GeSi3 (P-4m2) (+2% biaxial strain in the (100) plane) was studied in PBE, where its energy relative to the unstrained cell equals 9.684 meV/atom and its mean in-plane stress, positive in tension equals 3.559 GPa.

layered CrLiO₂ was studied in MACE-MPA-0 (machine-learned potential) (remark: not the ground state), where its volume equals 9.3 Å³/atom. In the lab, it shows a volume of 8.76 Å³/atom (diffraction).

rhombohedral AlO₃Sc (No. 161) (+3% biaxial strain in the (0001) plane) was studied in rigid-ion Morse (force field) (remark: without LO-TO splitting), where its highest zone-center phonon equals 792 cm-1.

monoclinic CdMgO₃Zn (No. 4) (-3% biaxial strain in the (001) plane) was studied in PBEsol (remark: doubtful: it relaxed to a cell whose proportions differ from the given one's by over 8%), where its electron effective mass equals 0.20 m_e.

Within PBE+D3(BJ), β-InSe (P63/mmc) is found to have a bulk modulus of 27 GPa. Experiment gives InSe (3-layer polytype, R3m) a bulk modulus of 35 GPa (ultrasonic measurement).

tetragonal CdPbS₂ (No. 123) (at 6 GPa) was studied in PBEsol+D3(BJ), where its density of states within about 0.2 eV of the Fermi level equals 0.147 states/eV per atom.

InBPAs (R3m) was studied in PBEsol, where its bulk modulus equals 83 GPa.

orthorhombic H₂TiZr (No. 47) (-2% biaxial strain in the (010) plane) was studied in PBE, where its density of states within about 0.2 eV of the Fermi level equals 0.615 states/eV per atom, its mean Fermi velocity equals 2.746 10⁵ m/s, its energy relative to the unstrained cell equals 6.392 meV/atom and its mean in-plane stress, positive in tension equals -4.272 GPa.

Within PBE, hexagonal GaNi₆Sn (No. 187) (+2.4% biaxial strain in the (0001) plane) is found to have a strain normal to the (0001) plane of -1.809 %.

A sheet of Ga₄SSeTe₂ was studied in HSE06@PBE (remark: doubtful), where its electron affinity equals 3.54 eV.

Within PBE, monoclinic Cl₈CsRb (No. 7) (+1.5% biaxial strain in the (100) plane, other dimensions held) is found to have an energy relative to the unstrained cell of -0.893 meV/atom and a mean in-plane stress, positive in tension of 0.188 GPa.

Within r2SCAN+D4, orthorhombic Ga₄Na₉ (No. 63) (+3% biaxial strain in the (001) plane) (remark: doubtful) is found to have a density of states within about 0.4 eV of the Fermi level of 0.358 states/eV per atom.

Within rev-vdW-DF2, Nb3MoS7Se (P3m1) (remark: doubtful: it includes the strain energy of another functional's geometry) is found to have a formation energy of -1.09 eV/atom.

rhombohedral Ge₂H₂O₃ (No. 148) was studied in r2SCAN+D3(BJ), where its hole mass (harmonic mean over directions) equals 2.473 m_e.

orthorhombic CGeSiSn (No. 25) (at 15 GPa) was studied in PBEsol, where its volume equals 15.8 Å³/atom.

Within GW (G₀W₀@PBE), cubic perovskite H₃LiSr is found to have a theoretical smallest direct gap of 4.683 eV.

Within PET-OMAD-S (machine-learned potential), trigonal Mg₂O₃Zn (No. 164) (+2% uniaxial strain along [0001]) is found to have a lowest optical phonon at the zone centre (negative if imaginary) of 136.8 cm⁻¹.

ScHO2 (Cmc21) (at 4 GPa) was studied in r2SCAN+rVV10 (remark: doubtful), where its hole mass (harmonic mean over directions) equals 1.042 m_e.

Within PBE+D3(BJ), W4SSe7 (Pm) (-1% biaxial strain in the (001) plane) is found to have a lattice constant a of 5.596 Å, a lattice constant b of 3.232 Å, a lattice constant c of 12.78 Å, a density of 9.487 g/cm³, a mean distance to the nearest neighbour of 2.497 Å and a shortest distance from W to its first shell of neighbours of 2.404 Å.

ZnO (R-3m) (on the lattice of NiO) was studied in PBEsol, where its elastic constant C44 equals 109.0 GPa, its Poisson's ratio (Hill average) equals 0.356, its longitudinal speed of sound in a polycrystal equals 7.444 km/s, its transverse speed of sound in a polycrystal equals 3.515 km/s and its elastic Debye temperature equals 571.7 K. Experimentally, unstrained ZnO (wurtzite, P63mc) has a transverse speed of sound of 2.857 km/s (single crystal, 298 K, Hill average from single-crystal constants, ultrasonic pulse). Experimentally, unstrained ZnO (zincite, P63mc) has a Poisson's ratio of 0.357 (polycrystal, 298 K, 99% dense, ultrasonic interferometry), a longitudinal speed of sound of 6.4 km/s and a Debye temperature of 410 K (from elastic constants).

Co3Pd3In2Sn2 (Pmm2) was studied in PET-OMat-S (machine-learned potential), where its formation energy equals -0.10 eV/atom.

Ag4In (P-6m2) (+2.4% biaxial strain in the (0001) plane) was studied in PBEsol, where its strain normal to the (0001) plane equals -1.942 %.

rhombohedral C₃Fe₁₇Sc₂ (No. 166) (-1.2% uniaxial strain along [0001]) was studied in SevenNet-l3i5 (machine-learned potential), where its volume equals 11.4 Å³/atom.

Hf4Zr3N7 (R-3m) was studied in PET-OMAD-S (machine-learned potential), where its shear modulus (Hill average) equals 146.1 GPa, its Young's modulus (Hill average) equals 368.0 GPa, its elastic constant C11 equals 436.7 GPa, its elastic constant C12 equals 140.2 GPa, its elastic constant C13 equals 188.2 GPa and its elastic constant C33 equals 384.0 GPa.